Simulation summary

Compound; Symmetry; Case; Functional; Atomic volume [A^3/atom]; experiment
D022 NbPd3; I4/mmm, #139; (001) plane strained biaxially by -1.2%; DFT (LDA); 14.4; unstrained NbPd3 (I4/mmm): volume = 15.01 Å³/atom (diffraction)
monoclinic As1 B2 Sb1; Cm, #8; Cm site ordering, fraction of unlike pairs = 44%; DFT-r2SCAN; 15.9; -
monoclinic C29H23OP; Cc, #9; under an applied pressure of 0.5 GPa; r²SCAN+D3(BJ); 9.6; C29H23OP (Cc) at ambient pressure: volume = 10.57 Å³/atom (273 K, diffraction)
cubic Co2 Ga1 Ge1; Fm-3m, #225; -; SCAN; 11.7; -
cubic P1 W1; Fm-3m, #225; -; DFT-r2SCAN; 15.1; P1 W1 (Pnma): volume = 14.39 Å³/atom (diffraction)
Pd3In2Sn3; R-3m; -; r²SCAN+rVV10; 20.2; -
monoclinic C6H18BGaO; P21/c, #14; -; HSE06+D3; 8.6; volume = 9.26 Å³/atom (190 K, diffraction)
tetragonal Ga3 Ti4 V1; I4/mmm, #139; -; DFT-r2SCAN; 15.3; -
YCrFeCoC; Pmmm; -; PET-OMat-S (machine-learned potential); 12.6; -
triclinic Rb2 S4 Se1 Te1; P1, #1; +2.4% uniaxial deformation along [001]; DFT-PBEsol; 30.6; -
tetragonal Ag3 K2 Li1 O8 V2; P-4, #81; (001) plane strained biaxially by -2%; DFT-PBEsol; 14.4; -
Sn3Ge7Pb6; R3m; -; DFT-PBEsol; 31.6; -
BaRu2SiP; I4mm; -; OFR2; 19.6; -
Li4UO5; I4/m; +1.5% biaxial strain in the (001) plane; DFT-r2SCAN; 10.2; -
cubic ordered Mg0.75Hg0.25S; P-43m, #215; -; DFT-r2SCAN; 23.4; -
tetragonal In1 Pt1 Si1; P4/nmm, #129; -0.75% uniaxial deformation along [110]; DFT-PBEsol; 18.5; -